DFT results

Calculations on intermetallic Co₃Ni₂Ag (P3̄m1, no. 164) with EAM (force field) yield a lowest optical phonon at the zone centre (negative if imaginary) of 44.67 cm⁻¹.
With DFT-PBE, we obtain for AuGaSeTe (P4/mmm) a density of states within about 0.2 eV of the Fermi level of 0.392 states/eV per atom and a mean Fermi velocity of 9.995 10⁵ m/s.
Calculations on intermetallic MgBi₂ (P6/mmm, no. 191) with DFT-PBE yield a calculated band gap of 0.00 eV.
Calculations on ordered CdS₀.₇₅Se₀.₂₅ (P3m1, no. 156) with DFT-PBEsol yield a density of 5.081 g/cm³, a mean distance to the nearest neighbour of 2.535 Å, a lattice constant a of 4.163 Å, a lattice constant c of 13.60 Å and a mean distance from the Cd site to its 4 nearest neighbours of 2.551 Å.
Calculations on ordered PbS₀.₄Se₀.₆ (R3̄m, no. 166) (+1% uniaxial strain along [11-20]) with DFT (LDA) yield a volume of 26.1 Å³/atom.
Calculations on intermetallic Fe₂PtNi₅ (Pmm2, no. 25) (+3% uniaxial strain along [001], other dimensions held) with DFT-PBEsol yield a calculated band gap of 0.00 eV.
With DFT (r2SCAN), we obtain for WSiGe (P3₂12, no. 153) (+1.5% uniaxial strain along [0001]) a mean transverse strain of -0.454 %.
Calculations on ordered InP₀.₅As₀.₅ (Fdd2, no. 43) with MACE-MPA-0+D3(BJ) (machine-learned potential) yield a volume of 27.2 Å³/atom.
With GLLB-SC, we obtain for ordered GeS₀.₁₂₅Se₀.₈₇₅ (Pm, no. 6) a hole mass (harmonic mean over directions) of 0.488 m_e.
Experimentally, unstrained PbFCl (P4/nmm) has a band gap of 5.2 eV (single crystal, reflection spectroscopy). With DFT-PBEsol, we obtain for matlockite (PbFCl) (-4.5% uniaxial strain along [001], other dimensions held) a calculated band gap of 3.40 eV.
Calculations on RuCo₃Si₄ (ruthenium cobalt silicide) (R3, no. 146) (+4.5% biaxial strain in the (10-10) plane, other dimensions held) with MACE-MPA-0 (machine-learned potential) yield an energy relative to the unstrained cell of 64.33 meV/atom and a mean in-plane stress, positive in tension of 17.15 GPa.
With DFT-PBEsol, we obtain for MnCo₂Ge (manganese cobalt germanide) (Fm3̄m, no. 225) a bulk modulus of 229 GPa.